DFT results

We ran DFT (r2SCAN) on the (100) face of tetragonal GaAl2N2As [I-4m2, tetragonal] (6.8 Å thin film) and found that its work function φ is 3.5 eV.
When SiO2 (C2221) is measured, the volume is 15.08 Å³/atom (diffraction). When orthorhombic silicon dioxide [C2221, orthorhombic] is calculated with DFT (r2SCAN), the atomic volume is 15 Å^3/atom.
We ran DFT (r2SCAN) on a neutral Sr vacancy in SrAuSi3 [I4mm] (25-atom cell) and found that its average outward breathing displacement of the defect's nearest neighbours is -0.033 Å and its largest host-atom relaxation distance is 0.089 Å.
Experiment gives TiO2 (tetragonal) a density of 4.23 g/cm³ (298 K). When orthorhombic titania [Pnma, orthorhombic] is calculated with DFT-PBEsol, the a is 5.909 Å, the lattice constant b is 3.717 Å, the c is 9.037 Å, the mass density is 2.673 g/cc, the avg. NN distance rNN is 1.825 Å and the minimum distance between any two atoms is 1.770 Å.
When the (100) face of tetragonal aluminum thiophosphate [I-4, tetragonal] (8.3 Å thin film) is calculated with HSEsol, the calculated lowest direct bandgap is 3.192 eV.
When a neutral strontium vacancy in cubic SrPtSi [P213, cubic] (simulation box of 24 atoms) is calculated with DFT-PBE, the average outward breathing displacement of the defect's nearest neighbours is -0.020 Å and the largest host-atom relaxation distance is 0.140 Å.
When a neutral Se-on-Te antisite (site 1 of 3) in Mo2SeTe3 [P3m1] (24-atom cell, from the pure elements) is calculated with r2SCAN+rVV10, the defect formation energy is -0.6 eV.
When the (10-10) surface of InSn [P63/mmc] (4.0 Å film) is calculated with DFT (r2SCAN), the work function φ is 4.2 eV.
When a 2D sheet of rhombohedral BiSbSe2Te [R3m, rhombohedral] (2 layers thick) is calculated with optB86b-vdW, the conduction band minimum below the vacuum level is 4.9 eV.
We ran PET-OMAD-S (machine-learned potential) on a neutral copper vacancy (next to 9 Cu and 3 Zn) in hexagonal Cu3Zn [P-6m2, hexagonal] (Zn-rich case, periodic cell with 36 atoms) and found that its defect formation energy is 1.1 eV.
When a 2D sheet of BiSbTe3 is calculated with DFT-PBE, the a is 4.368 Å, the lattice constant b is 7.583 Å and the thickness between the outermost atoms is 7.505 Å.
We ran DFT-PBE on monoclinic yttrium tantalate [P21/c, monoclinic] and found that its effective mass of electrons is 0.65 m_0.
When an indium dopant on a gallium site in β-gallium(III) nitride (sublattice concentration 1/16) is calculated with DFT-PBE, the a is 4.580 Å, the avg. dopant–NN distance (4 neighbors) is 2.136 Å and the volume change per atom is 2.047 %.
We ran r2SCAN+D3(BJ) on an arsenic dopant on a tellurium site (site 5 of 5) in monoclinic Sb6SeTe8 [Cm, monoclinic] (12.5% As-doped) and found that its a is 7.357 Å, its lattice constant b is 12.58 Å, its c is 10.28 Å, its avg. dopant–NN distance (6 neighbors) is 2.978 Å and its volume change per atom is -4.130 %.
We ran DFT (LDA) on a slab cut parallel to the (001) plane of elemental silver (thickness ~8 Å, Pt replacing the outermost Ag atoms) and found that its work function φ is 6.1 eV.
We ran DFT-PBE on InGa2Al3N6 [P3m1] and found that its a is 3.225 Å and its c is 15.80 Å.